When Sc4C2SbAs (P-6m2) (-1% biaxial strain in the (11-20) plane) is calculated with PBEsol, the volume is 16.5 Å³/atom. When the Co-Ag-Ru compound Co₄AgRu₅ (P4/mmm) (+2% [100] uniaxial strain) is calculated with r²SCAN, the density of states within about 0.2 eV of the Fermi level is 1.235 states/eV per atom, the spin polarisation near the Fermi level is -0.19 % and the largest spin moment on one atom is 1.556 μB. When the Ru-Co-Cu compound Ru₆CoCu (Pm3̄) is calculated with r²SCAN, the lattice constant a is 4.746 Å, the density is 11.32 g/cm³ and the mean distance to the nearest neighbour is 2.443 Å. We ran PBEsol on La₂SiO₅ (C2/c) ((001) in-plane biaxial strain of -1.5%) and found that its volume is 15.8 Å³/atom. We ran r²SCAN on NaBaHfNbO₆ (F4̄3m) and found that its electron effective mass is 0.53 m_e. When KAuPSe₃ (C2/m) (+1.2% [100] uniaxial strain) is calculated with r²SCAN, the volume is 27.9 Å³/atom. We ran PBEsol on AuCuFe2O4 (P-6m2) (on the lattice of AgCuFe2O4) and found that its magnetic moment is 0.26 μB/atom. We ran mBEEF on LaYLu₂O₆ (lanthanum yttrium lutetium oxide) (P4/mmm) and found that its formation energy is -3.22 eV/atom. When C₂H₆N₄O₂ (P2₁/c) is calculated with rVV10, the volume is 8.3 Å³/atom. In the lab, it shows a volume of 8.57 Å³/atom (296 K, diffraction). We ran rev-vdW-DF2 on PtS₂ (platinum sulfide) (P3̄m1) (in the unit cell of NiS₂) and found that its density of states within about 0.2 eV of the Fermi level is 0.123 states/eV per atom, its shear modulus (Hill average) is 71.84 GPa, its Young's modulus (Hill average) is 182.3 GPa, its elastic constant C11 is 319.2 GPa, its elastic constant C12 is 121.5 GPa and its elastic constant C13 is 93.43 GPa. We ran PBEsol on K₂S₃ (potassium sulfide) (Cmc2₁) (+1.6% [100] uniaxial strain) and found that its lowest optical phonon at the zone centre (negative if imaginary) is 62.15 cm⁻¹, its mean electronic relative permittivity is 4.331 and its long-wavelength refractive index (mean over directions) is 2.081. We ran GFN1-xTB (tight binding) on NbMoS₄ (niobium molybdenum sulfide) (R3m) (+1.5% shear deformation between [112̄0] and [11̄00]) and found that its density of states within about 0.2 eV of the Fermi level is 0.739 states/eV per atom.